* cubic CsSnCl₃: HSE06 theoretical min. direct gap 1.357 eV [expt.: optical gap = 2.83 eV (at room temperature, by diffuse reflectance, on a powder)]
* SnGeO₄ in P2₁/c, biaxially strained by -1.6% in the (001) plane: HSE06@PBE theoretical min. direct gap 2.933 eV
* w-BN in P63mc, +2% biaxial strain in the (10-10) plane, other dimensions held: HSE06 theoretical min. direct gap 9.622 eV [expt.: BN (hexagonal layered, P63/mmc): smallest direct gap = 6.36 eV (film, 300 K, photocurrent excitation spectroscopy)]
* Mg₂ZnO₃ in P3̄m1: HSE03 theoretical min. direct gap 4.761 eV
* In₅Al₂PAs₆ in Imm2: HSEsol theoretical min. direct gap 1.012 eV
* Ca₂BiNbO₆ in Amm2, at the lattice parameters of Pb₂BiNbO₆: HSE06@PBE theoretical min. direct gap 3.482 eV
* LaYO₃ in P3̄m1, +3.6% equibiaxial strain in (0001), other strain components zero: PBEsol theoretical min. direct gap 3.597 eV
* C in Fd3̄m: HSE06 theoretical min. direct gap 7.167 eV [expt.: smallest direct gap = 7.3 eV (diamond, 298 K)]
* CuPt-ordered InGaP₂, +2% equibiaxial strain in (0001), other strain components zero: HSE06@PBE theoretical min. direct gap 0.986 eV [expt.: unstrained InGaP2 (R3m): band gap = 1.8 eV (spontaneously ordered sample, approximate value)]
* HgZn₇SeTe₇ in Pm: HSE06@PBE theoretical min. direct gap 1.310 eV
* Cs2AgInCl6 double perovskite in Fm-3m, +2% uniaxial strain along [111]: mBJ theoretical min. direct gap 2.284 eV
* KMgHBr2 in Pmmm: GW (G₀W₀@PBE) theoretical min. direct gap 6.632 eV